DFT results

According to LDA, a two-dimensional structure of BiCl3 (-1.6% uniaxial strain in its plane, at right angles to a shortest lattice vector) (remark: doubtful) has a mh* (harmonic average over directions) of 2.931 mₑ. At the PBEsol level, LaAlO3 (Imma) shows an average electron effective mass of 0.62 mₑ. At the PBE level, EuRu2GaAs (I4mm) (-0.75% biaxial strain in the (001) plane) shows a largest atomic spin magnetic moment of 6.472 Bohr magnetons, an energy difference ΔE with respect to the unstrained lattice of 1.153 meV per atom and a mean in-plane stress σ∥ (positive = tensile) of -1.050 GPa. At the PET-OMat-S (machine-learned potential) level, Hg2CdSeTe2 (Imm2) shows a formation energy of -0.3 eV per atom. At the PET-OMAD-S (machine-learned potential) level, Ta2VN3 (P-6) (+1.6% uniaxial strain along [1-100]) shows an energy difference ΔE with respect to the unstrained lattice of 3.330 meV per atom and a uniaxial normal stress (compression negative) of 6.030 GPa. According to SevenNet-l3i5 (machine-learned potential), Ag4TeO5 (P-1) (+1% biaxial strain in the (010) plane) has an energy difference ΔE with respect to the unstrained lattice of 0.599 meV per atom and a mean in-plane stress σ∥ (positive = tensile) of 0.667 GPa. According to HSE06@PBE, SrC2N2Se2 (C2/c) (on the lattice of SrC2N2S2) has a calculated lowest direct bandgap of 4.337 eV. At the PBEsol level, ZrTaCSi (R3m) (on the lattice of TiTaCSi) shows an electronic density of states near the Fermi level (within about 0.2 eV) of 0.514 states/eV per atom and a ⟨vF⟩ of 5.051 10⁵ m/s. At the PET-MAD-S 1.6+D3(BJ) (machine-learned potential) level, Sb2Se2Te (R3m) (-1.5% biaxial strain in the (0001) plane) shows an energy difference ΔE with respect to the unstrained lattice of 2.950 meV per atom and a mean in-plane stress σ∥ (positive = tensile) of -1.100 GPa. At the PBE level, CdIn2SiO6 (P-6m2) (remark: doubtful: it includes the strain energy of another functional's geometry) shows a formation energy of -1.5 eV per atom. According to rVV10, a two-dimensional structure of WMoO6 has a calculated lowest direct bandgap of 2.231 eV. At the PBEsol level, Ba3TaTi2O9 (Cmmm) (+1% uniaxial strain along [001]) shows a first-shell Ti bond distance (max.) of 2.038 Å and a mean lateral strain ε_lat of -0.246 %. At the LDA level, NiCuIn2 (P2/m) (remark: without LO-TO splitting) shows a highest-frequency Γ mode without LO–TO splitting of 261 cm⁻¹. At the PET-OMat-S (machine-learned potential) level, wurtzite GaP (P6_3mc) shows a ΔE relative to the ZB phase of 5.59 meV per atom. At the TPSS level, MgS (P6_3mc) shows a volume of 23 Å^3/atom. Experiment gives MgS (Fm-3m) a volume of 17.61 Å³/atom (diffraction). At the PET-MAD-S 1.6 (machine-learned potential) level, HfTiNb2N4 (P2/m) shows a volume of 11 Å^3/atom.